DFT results

Task: estimate the PBEsol result for orthorhombic MoO9Re2 in Cmmm (remark: doubtful).
Answer: density of states within about 0.4 eV of the Fermi energy 0.293 states/eV per atom

Task: estimate the vdW-DF-cx result for trigonal N6Nb3Ta2Ti in P3m1.
Answer: density of states within about 0.4 eV of the Fermi energy 0.302 states/eV per atom

Task: estimate the PBEsol result for the (100) surface of ZrTiO4 in I-4m2 (3.9 Å film).
Answer: computed band gap 3.59 eV
In experiments on bulk ZrTiO4 (alloy, Pbcn), the band gap is 3.65 eV (diffuse reflectance at room temperature).

Q: What does PBE give for vanadium at the W position in tetragonal GeSiW in I4mm (substituted fraction x = 1/9)?
A: The ΔE_sub is -0.56 eV.